| Compound | Space group | Case | lab value | Theory | Remark | Result |
|---|---|---|---|---|---|---|
| CrRh2Sn | I4/mmm | Bi substituting for Sn, 1 in 8 | - | rMS-RPBEl | - | electronic density of states near the Fermi level (within about 0.4 eV) 0.431 states/eV per atom; spin polarization around the Fermi energy 1.12 %; total spin moment m$_{s}$ of the cell 0.213 μB; maximum local spin moment 3.023 μB |
| La$_{5}$Pt$_{2}$Sn | Fmmm | $\mathrm{Sn_{Pt}}^{0}$ defect (site 2 of 2), 32 atoms/cell | - | mBEEF | - | electronic density of states near the Fermi level (within about 0.4 eV) 0.988 states/eV per atom |
| YbCoIn$_{5}$ | P4/mmm | $\mathrm{Co_{i}}^{0}$ defect, 28 atoms/cell | - | PBEsol | doubtful: the average over energy may be far from the value at the Fermi level itself, and can even change the other way | electronic density of states near the Fermi level (within about 0.4 eV) 1.345 states/eV per atom |
| NiAs-type AlAs | P63/mmc | Cu substituting for Al, 5.56% Cu | - | r²SCAN | - | electronic density of states near the Fermi level (within about 0.4 eV) 0.245 states/eV per atom |
| CoPd | P3m1 | - | CoPd (alloy, Fm-3m): ordered moment 2 μB (for Co, neutron diffuse scattering) | vdW-DF-C09 | - | electronic density of states near the Fermi level (within about 0.4 eV) 1.102 states/eV per atom; spin polarization around the Fermi energy -51.28 %; maximum local spin moment 1.820 μB |
| MgFeC2O6 | R-3 | Cr substituting for Fe, 1 in 4 | - | AM05 | - | electronic density of states near the Fermi level (within about 0.4 eV) 0.371 states/eV per atom; spin polarization around the Fermi energy -62.20 %; total spin moment m$_{s}$ of the cell 15.75 μB; maximum local spin moment 3.558 μB |
| CoO2 | - | sheet | - | r²SCAN | - | electronic density of states near the Fermi level (within about 0.4 eV) 0.618 states/eV per atom; spin polarization around the Fermi energy -93.13 %; maximum local spin moment 0.712 μB |
| Al$_{3}$N$_{2}$As | I$\bar{4}$m2 | $\mathrm{Se_{As}}$ defect, ε$_{biaxial}$ = -0.75%, strain plane (001) in the ordered-cell basis, Se doping level 20% | - | optPBE-vdW | - | electronic density of states near the Fermi level (within about 0.4 eV) 0.106 states/eV per atom |
| V$_{4}$Pt$_{5}$Pd | P4/mmm | $\mathrm{Ir_{Pt}}$ defect (site 3 of 3), 20% Ir-doped | - | r²SCAN | - | electronic density of states near the Fermi level (within about 0.4 eV) 0.791 states/eV per atom |
| Ca$_{5}$Ag$_{2}$Cd | Fmmm | - | - | r²SCAN | - | electronic density of states near the Fermi level (within about 0.4 eV) 0.662 states/eV per atom |
| L12 Pt$_{3}$Ag | Pm$\bar{3}$m | $\mathrm{Nb_{Pt}}$ defect, substitution level 1/24 | - | HSE06 | - | electronic density of states near the Fermi level (within about 0.4 eV) 0.537 states/eV per atom |
| Hf$_{2}$Ta$_{2}$Se$_{7}$Te | Pm | $\mathrm{Ta_{i}}^{0}$ defect, 24 atoms/cell | - | optB88-vdW | - | electronic density of states near the Fermi level (within about 0.4 eV) 0.367 states/eV per atom |
| Sn$_{3}$Se$_{4}$ | - | two-dimensional structure | - | SCAN+rVV10 | - | electronic density of states near the Fermi level (within about 0.4 eV) 0.425 states/eV per atom |
| CaFeIrP$_{2}$ | I$\bar{4}$m2 | $\mathrm{P_{Fe}}^{0}$ defect, 25 atoms/cell | - | v2-sregTM | - | electronic density of states near the Fermi level (within about 0.4 eV) 0.445 states/eV per atom |
| Zr2ZnN | P63/mmc | - | - | HSE06 | - | electronic density of states near the Fermi level (within about 0.4 eV) 0.322 states/eV per atom |
| Ca$_{6}$Mg$_{2}$N | Fm$\bar{3}$m | $\mathrm{V_{Ca}}^{0}$ defect, 36 atoms/cell | - | rMS-RPBEl | - | electronic density of states near the Fermi level (within about 0.4 eV) 0.761 states/eV per atom |
| MnRu$_{4}$Ge$_{3}$ | I4/mmm | $\mathrm{Al_{Ge}}$ defect (14-fold site), substitution level 1/12 | - | r²SCAN | - | electronic density of states near the Fermi level (within about 0.4 eV) 0.435 states/eV per atom; total spin moment m$_{s}$ of the cell 0.021 μB; maximum local spin moment 3.432 μB |
| TaVPt14 | P4/mmm | neutral V-on-Pt antisite (site 1 of 5), 32-atom cell | - | r²SCAN | - | electronic density of states near the Fermi level (within about 0.4 eV) 0.931 states/eV per atom; spin polarization around the Fermi energy 19.81 %; maximum local spin moment 1.716 μB |
| Co$_{3}$NiP$_{4}$ | Pm | $\mathrm{Fe_{Co}}$ defect (site 1 of 3), substitution level 1/12 | - | r²SCAN | - | electronic density of states near the Fermi level (within about 0.4 eV) 0.495 states/eV per atom |
| Pt3Al | Pm-3m | Si substituting for Pt, 8.33% Si | - | r²SCAN | - | electronic density of states near the Fermi level (within about 0.4 eV) 0.236 states/eV per atom |
| La2TiIr4Ge3 | C222 | Mn substituting for Ir (site 1 of 3), 1 in 12 | - | PBEsol | - | electronic density of states near the Fermi level (within about 0.4 eV) 0.699 states/eV per atom; spin polarization around the Fermi energy -4.68 %; total spin moment m$_{s}$ of the cell 2.181 μB; maximum local spin moment 2.464 μB |
| SrNi$_{4}$O$_{8}$ | R$\bar{3}$m | $\mathrm{B_{O}}$ defect (site 1 of 2), substitution level 1/16 | - | N12 | doubtful | electronic density of states near the Fermi level (within about 0.4 eV) 0.441 states/eV per atom; spin polarization around the Fermi energy 51.92 %; total spin moment m$_{s}$ of the cell 4.995 μB; maximum local spin moment 1.091 μB |
| Pt$_{3}$In$_{2}$ | P6$_{3}$/mmc | $\mathrm{Tl_{In}}$ defect (site 2 of 3), substitution level 1/16 | - | HISS | doubtful | electronic density of states near the Fermi level (within about 0.4 eV) 0.144 states/eV per atom |
| Nb2WRh3Al6 | Cmmm | - | - | WC | - | electronic density of states near the Fermi level (within about 0.4 eV) 0.459 states/eV per atom |